## CsFeI4 (caesium tetraiodoferrate(III)) (P1, no. 1)
TASK results
net magnetic moment of the simulation cell (spin only): 20 Bohr magnetons
largest single-site spin moment (m_max): 3.853 Bohr magnetons

## L12 MnNi3 (Pm-3m)
OFR2 results
atomic volume: 10.9 Å³/atom
measured: volume 11.60 Å³/atom (diffraction)

## InYNa2I6 (R3, no. 146), neutral vacancy on the Na sublattice (V_Na) (site 2 of 2), 30-atom host supercell
LDA results
remark: doubtful: the k-mesh, or the interpolation on it, may be too coarse
net magnetic moment of the simulation cell (spin only): 0.000 Bohr magnetons
largest single-site spin moment (m_max): 0.000 Bohr magnetons

## ThPt2Si2 (Fmmm)
SevenNet-l3i5 (machine-learned potential) results
incompressibility: 154 GPa

## V8Ru (I4/mmm), (101) surface, 5.6 Å film
BLYP results
vacuum work function: 2.93 eV

## Hf2S3Te, two-dimensional crystal
PBEsol results
remark: doubtful
vacuum work function: 4.96 eV

## InGa4As4Sb (Cm), neutral In-on-As antisite (site 2 of 4), 30-atom cell
LDA results
calculated energy gap between occupied and unoccupied states: 0.000 eV

## Al4Ag5 (I4/mmm, no. 139)
EAM (force field) results
incompressibility: 107 GPa

## Au5MgSr (I-4m2, no. 119)
PBEsol results
density of electronic states g(E) within roughly 0.2 eV on either side of the Fermi level: 0.369 states/eV per atom
Voigt–Reuss–Hill shear modulus: 27.28 GPa
E_VRH: 75.11 GPa
c11: 139.0 GPa
c12: 94.53 GPa
c13: 66.70 GPa

## Sc4In2O (I4/mmm), neutral Sc-on-In antisite, 35-atom cell, from the pure elements
r2SCAN+D3(BJ) results
formation enthalpy: 3.03 eV

## WMoY5S12 (C2, no. 5)
PET-OMat-S (machine-learned potential) results
E_form: -1.52 eV atom⁻¹

## Au3TaSe2S2 (Cmm2)
EV93 results
average ε∞: 6.750
long-wavelength refractive index n∞ averaged over polarisation directions: 2.598

## K2MnH6 (Fm-3m), (110) surface, 5.7 Å film
r2SCAN+rVV10 results
E_surf: 0.28 J m⁻²

## Al2Ru3TaTi4 (P4mm, no. 99), (110) surface, 6.4 Å thick layer
r²SCAN results
density of electronic states g(E) within roughly 0.2 eV on either side of the Fermi level: 0.637 states/eV per atom

## TaSi2C3 (Cmc2_1, no. 36), (110) surface, 14.7 Å thick layer
WC results
calculated bandgap: 0.00 eV

## Zr2Br3Cl3 (P-62m), Se substituting for Br, 1 in 9
r2SCAN+D3(BJ) results
a-axis length: 6.618 angstrom
c-axis lattice parameter: 6.145 angstrom
mean dopant–neighbour distance over the 2 closest atoms: 2.558 angstrom
volume change per atom: -0.208 %